Computed values

GGA-PBEsol run on MoSi2C3 (space group Imm2), (010) surface, 19.2 Å film finished: surface energy σ = 1.7 J m-2
PET-OMat-S (machine-learned potential) run on trigonal Nb₂C (space group P3̄m1), (101̄0) surface plane, 5.4 Å slab finished: surface energy σ = 2.7 J m-2
LDA run on Zr2TaC2N (space group I4/mmm), (001) surface, 13.7 Å film finished: electronic DOS in a window of about ±0.2 eV centered on the Fermi energy = 0.350 states/eV per atom
PBE+D4 run on rhombohedral Al₂CS (space group R3̄m), (112̄0) surface plane, 8.0 Å slab finished: calculated band-gap energy = 0.0 eV
MACE-MPA-0 (machine-learned potential) run on rhombohedral YScIn₂N₄ (space group R3̄m), C dopant on a N site (C_N) (next to 3 In and 3 Sc), substituted fraction x = 1/16 finished: substitutional energy = 2.3 eV
GGA-PBEsol run on monoclinic PdNi₅ (space group C2/m) finished: atomic volume = 11 A^3/atom
LDA run on orthorhombic GeS, atomically thin sheet, 3L finished: ionization potential = 5.3 eV [measured: GeS (orthorhombic layered, Pnma): ionisation energy 5.74 eV (XPS)]
GGA-PBEsol run on MnVCS (space group P3m1), N substituting for C (next to 6 V), 25% N finished: unit-cell edge length a = 2.906 Å, unit-cell parameter c = 11.38 Å, average of the 6 shortest interatomic distances from the doping site = 2.101 Å, relative change in volume per atom = -0.171 %
GGA-PBEsol run on Mg4SiGe3N8 (space group P1) finished: electron effective mass = 0.26 m₀
r2SCAN+D3(BJ) run on ZrPtS2Se2 (space group Pm), sheet, 1 layer (remark: doubtful) finished: ionization potential = 5.7 eV
GGA-PBEsol run on trigonal MgCd₂ZnS₄ (space group P3m1), Cu dopant on a Zn site (Cu_Zn), substituted fraction x = 1/4 (remark: doubtful: the moment doesn't fit the electron count, so bands are partly filled on this k-mesh) finished: total magnetization of the cell = 0.554 μB, largest on-site spin moment = 0.189 μB
r²SCAN run on WC-type MoP finished: electronic DOS in a window of about ±0.2 eV centered on the Fermi energy = 0.359 states/eV per atom, avg. Fermi velocity v_F = 6.560 10⁵ m/s
HSE06@PBE run on orthorhombic Sn₂S₃Se (space group Imm2), Te dopant on a Se site (Te_Se), substituted fraction x = 1/4 finished: calculated widest DOS gap near the Fermi level E_F = 0.807 eV, calculated E_LUMO − E_HOMO = 0.807 eV
HSEsol run on tetragonal Sr₂HfZrO₆ (space group I4/m) finished: calculated widest DOS gap near the Fermi level E_F = 5.292 eV, calculated E_LUMO − E_HOMO = 5.292 eV
HSE06@PBE run on In2Ga2SSe3 (space group Cm), sheet, 1 layer (remark: doubtful) finished: conduction band minimum below the vacuum level = 4.1 eV
PBE+D3 run on orthorhombic BaSrHgBi₂ (space group Ima2) finished: atomic volume = 39 A^3/atom
GGA-PBEsol run on monoclinic Mg₄CdZnO₆ (space group P2/m), neutral O monovacancy (V_O) (site 3 of 4), 24-atom supercell finished: calculated widest DOS gap near the Fermi level E_F = 0.868 eV, calculated E_LUMO − E_HOMO = 0.346 eV
LDA run on monoclinic InGaSe₂ (space group Cm), atomically thin sheet, 1 ML (remark: doubtful) finished: conduction band minimum below the vacuum level = 4.0 eV
GGA-PBE run on orthorhombic Ga₄AlAs₅ (space group Imm2), (100) surface plane, 4.0 Å slab finished: conduction band minimum below the vacuum level = 3.6 eV
GGA-PBEsol run on monoclinic InAlPAs (space group Cc) finished: atomic volume = 24 A^3/atom
GGA-PBEsol run on alpha-Zr (space group P63/mmc), (11-20) surface, 6.4 Å film (remark: doubtful: the cells may differ in a second way, such as a distortion that only some of them made, so their differences needn't come from the stated change) finished: electron work function = 3.4 eV [measured: Zr (P63/mmc): work function 3.93 eV (mean of literature values)]
LDA run on hexagonal Ge₃Si₃N₈ (space group P6̄), C dopant on a N site (C_N) (next to 3 Si), 12.5% C-doped (remark: doubtful) finished: total magnetization of the cell = 0.099 μB, largest on-site spin moment = 0.075 μB
GGA-PBE run on rhombohedral TiBi₂AlO₆ (space group R3̄), (112̄0) surface plane, 8.3 Å slab (remark: doubtful: it includes the strain energy of another functional's geometry) finished: surface energy σ = 0.7 J m-2
MACE-MPA-0 (machine-learned potential) run on tetragonal GaTe (space group I4/mcm) finished: atomic volume = 29 A^3/atom [measured: GaTe (C2/m): volume 29.94 Å³/atom (diffraction)]